DFT results

At the GGA-PBEsol level, a (001)-oriented Mn1 P1 surface [Pnma] (8.7-Å-thick slab) shows a magnetic moment of 0.79 μB per atom.

According to DFT-LDA, a (11-20)-oriented α-MnTe surface [P63/mmc] (4.2-Å-thick slab) (remark: not the ground state) has a magnetic moment of 2.20 μB per atom.

At the r²SCAN level, Fe1 Rh1 Si1 [P-62m] shows a magnetic moment of 0.98 μB per atom.

According to DFT-LDA, a (110)-oriented Fe1 Ni2 Pt1 surface [Pmmm] (4.1-Å-thick slab) has a magnetic moment of 1.14 μB per atom.

At the WC level, FePtAs [P-62m] shows a magnetic moment of 0.92 μB per atom.

According to DFT-LDA, a (111)-oriented L12 Ni3Fe surface [Pm-3m] (8.0-Å-thick slab) has a magnetic moment of 1.16 μB per atom.

At the rVV10 level, a sheet of CdI2-type FeBr2 [P-3m1] (2 layers) shows a magnetic moment of 1.33 μB per atom.

At the vdW-DF-cx level, the (11-20) surface of NiPt [P-6m2] (6.8 Å film) shows a magnetic moment of 0.52 μB per atom.

According to GGA-PBE, Co1 Fe1 Ni1 Pd1 [P31m] has a magnetic moment of 1.37 μB per atom. In the lab, Co1 Fe1 Ni1 Pd1 (alloy, Fm-3m) shows a saturation moment per atom of 1.453 μB (50 K, isothermal magnetization).

According to GGA-PBE, the (0001) surface of FeCo2 [P-3m1] (6.1 Å film) has a magnetic moment of 1.92 μB per atom.

At the PBE0 level, a sheet of NiO8ICl [R3] (1 layer) shows a magnetic moment of 0.18 μB per atom.

According to GGA-PBE, a (110)-oriented B2 CoFe surface [Pm-3m] (8.0-Å-thick slab) has a magnetic moment of 2.27 μB per atom.